Simulation summary

HgCdTe$_2$ [P3m1, No. 156], +1% (0001) biaxial strain by DFT (PBEsol) (remark: without LO-TO splitting) -> maximum zone-center phonon frequency (no LO-TO splitting) 141 cm⁻¹
WC-type tantalum carbide by DFT (r2SCAN) (remark: without LO-TO splitting) -> maximum zone-center phonon frequency (no LO-TO splitting) 500 cm⁻¹
Ba3ZrNb2O9 [P-3m1] by DFT (PBEsol) (remark: without LO-TO splitting) -> maximum zone-center phonon frequency (no LO-TO splitting) 713 cm⁻¹
In2Al3BN6 [Cm] by PET-MAD-S 1.6 (machine-learned potential) (remark: without LO-TO splitting) -> maximum zone-center phonon frequency (no LO-TO splitting) 865 cm⁻¹
SnZnPt$_2$ [F$\bar{4}$3m, No. 216] by PET-OMAD-S (machine-learned potential) (remark: without LO-TO splitting) -> maximum zone-center phonon frequency (no LO-TO splitting) 163 cm⁻¹
ZrHfB$_2$ [P4/mmm, No. 123] by PET-MAD-S 1.6 (machine-learned potential) (remark: without LO-TO splitting) -> maximum zone-center phonon frequency (no LO-TO splitting) 477 cm⁻¹
Cd$_2$STe [P3m1, No. 156], +4.5% (0001) biaxial strain by Stillinger-Weber (force field) (remark: without LO-TO splitting) -> maximum zone-center phonon frequency (no LO-TO splitting) 324 cm⁻¹
Zn$_2$AgAu [Fm$\bar{3}$m, No. 225] by SevenNet-l3i5 (machine-learned potential) (remark: without LO-TO splitting) -> maximum zone-center phonon frequency (no LO-TO splitting) 139 cm⁻¹
Ca$_2$SbCl [P3m1, No. 156] by DFT (PBE) (remark: without LO-TO splitting) -> maximum zone-center phonon frequency (no LO-TO splitting) 231 cm⁻¹
SnIn$_2$MgO$_6$ [P$\bar{6}$m2, No. 187] by MACE-MPA-0 (machine-learned potential) (remark: without LO-TO splitting) -> maximum zone-center phonon frequency (no LO-TO splitting) 618 cm⁻¹
AlGaN$_2$ [P3m1, No. 156], -1.5% [11$\bar{2}$0] uniaxial strain by DFT (LDA) (remark: without LO-TO splitting) -> maximum zone-center phonon frequency (no LO-TO splitting) 721 cm⁻¹
Cd$_3$ZnBe$_2$Se$_6$ [P1, No. 1] by SevenNet-0+D3(BJ) (machine-learned potential) (remark: without LO-TO splitting) -> maximum zone-center phonon frequency (no LO-TO splitting) 511 cm⁻¹
Ge$_2$SSe, ultrathin sheet, uniaxial strain ε$_{xx}$ = +2%, x ∥ shortest lattice vector by DFT (LDA) (remark: without LO-TO splitting) -> maximum zone-center phonon frequency (no LO-TO splitting) 311 cm⁻¹
Al$_2$Ir [Fm$\bar{3}$m, No. 225] by MACE-MPA-0 (machine-learned potential) (remark: without LO-TO splitting) -> maximum zone-center phonon frequency (no LO-TO splitting) 312 cm⁻¹
SnPd$_2$Ag [R3m, No. 160] by SevenNet-l3i5 (machine-learned potential) (remark: without LO-TO splitting) -> maximum zone-center phonon frequency (no LO-TO splitting) 165 cm⁻¹
Mo$_2$NbTi [C2/m, No. 12] by DFT (PBE) (remark: without LO-TO splitting) -> maximum zone-center phonon frequency (no LO-TO splitting) 252 cm⁻¹
rhombohedral molybdenum disulfide, shear strain of +1.5% between the [0001] and [11$\bar{2}$0] directions by GFN1-xTB (tight binding) (remark: doubtful: it relaxed to a cell whose proportions differ from the given one's by over 8%; without LO-TO splitting) -> maximum zone-center phonon frequency (no LO-TO splitting) 403 cm⁻¹; vs expt.: unstrained MoS2 (P63/mmc): highest zone-centre phonon 470 cm⁻¹ (300 K, infrared reflectivity)
lead scandium niobate (Pb$_2$ScNbO$_6$) [Amm2, No. 38] by MACE-MPA-0 (machine-learned potential) (remark: without LO-TO splitting) -> maximum zone-center phonon frequency (no LO-TO splitting) 696 cm⁻¹
LiNiO6I [P312] by DFT (PBE) (remark: without LO-TO splitting) -> maximum zone-center phonon frequency (no LO-TO splitting) 660 cm⁻¹
AlScN$_2$ [R3m, No. 160] by DFT (PBEsol) (remark: without LO-TO splitting) -> maximum zone-center phonon frequency (no LO-TO splitting) 686 cm⁻¹
Cd3Hg4S4Se3 [R3m] by SevenNet-l3i5+D3(BJ) (machine-learned potential) (remark: without LO-TO splitting) -> maximum zone-center phonon frequency (no LO-TO splitting) 270 cm⁻¹
zinc-blende cadmium selenide, under 2 GPa by DFT (PBE) (remark: without LO-TO splitting) -> maximum zone-center phonon frequency (no LO-TO splitting) 167 cm⁻¹; vs expt.: CdSe (zincblende, F-43m) at ambient pressure: zone-centre TO phonon 169 cm⁻¹ (300 K)
β-silicon nitride, under 10 GPa by SevenNet-l3i5 (machine-learned potential) (remark: without LO-TO splitting) -> maximum zone-center phonon frequency (no LO-TO splitting) 1065 cm⁻¹; vs expt.: Si3N4 (P63/m) at ambient pressure: highest zone-centre phonon 1047 cm⁻¹ (Raman)
Zr$_4$CAs$_4$ [I4/mmm, No. 139], -1.2% (001) biaxial strain by PET-OMat-S (machine-learned potential) (remark: without LO-TO splitting) -> maximum zone-center phonon frequency (no LO-TO splitting) 314 cm⁻¹
L10 FePt by EAM (force field) (remark: without LO-TO splitting) -> maximum zone-center phonon frequency (no LO-TO splitting) 232 cm⁻¹
SnGaSrH [P3m1, No. 156], keeping the SrGaGeH lattice by PET-OMAD-S (machine-learned potential) (remark: without LO-TO splitting) -> maximum zone-center phonon frequency (no LO-TO splitting) 1201 cm⁻¹
titanium nitride (TiN), keeping the ZrN lattice by revPBE (remark: without LO-TO splitting) -> maximum zone-center phonon frequency (no LO-TO splitting) 237 cm⁻¹
RuCoPdSi6 [Imm2] by PET-OMat-S (machine-learned potential) (remark: without LO-TO splitting) -> maximum zone-center phonon frequency (no LO-TO splitting) 419 cm⁻¹
hcp aluminum [P6$_3$/mmc, No. 194] by RPBE (remark: without LO-TO splitting) -> maximum zone-center phonon frequency (no LO-TO splitting) 294 cm⁻¹
CoAl3 [Pm-3m], +1.5% uniaxial strain along [111] by DFT (PBE) (remark: without LO-TO splitting) -> maximum zone-center phonon frequency (no LO-TO splitting) 412 cm⁻¹
cadmium germanium nitride (CdGeN$_2$) [P2$_1$/c, No. 14] by SevenNet-0 (machine-learned potential) (remark: without LO-TO splitting) -> maximum zone-center phonon frequency (no LO-TO splitting) 691 cm⁻¹
Sc$_2$AgNaTe$_4$ [P4/mmm, No. 123] by AM05 (remark: without LO-TO splitting) -> maximum zone-center phonon frequency (no LO-TO splitting) 245 cm⁻¹